Experiment gives Ni2TaAl (Fm-3m) a = 5.949 Å (Cu2MnAl type). When L21 Ni$_{2}$TaAl is calculated with r²SCANh, the cell parameter a is 5.921 angstrom.

When Ag$_{2}$MoI$_{4}$O$_{14}$ in C2/c is calculated with SCAN, the cell parameter a is 12.456 angstrom, the cell parameter along the b axis is 5.684 angstrom, the unit-cell edge length c is 17.440 angstrom and the β is 98.92 degrees.

When Re2O7 (P212121) is measured, a = 5.448, b = 12.508, c = 15.196 Å (diffraction, on the paper's own axes). When Re2O7 in P212121 is calculated with r2SCAN, the cell parameter a is 5.476 angstrom, the cell parameter along the b axis is 12.582 angstrom and the unit-cell edge length c is 15.364 angstrom.

Measurements on NbN (Fm-3m) find a = 4.392 Å (fcc, stoichiometric). We ran HSE06 on NbN in Fm-3m and found that its cell parameter a is 4.380 angstrom.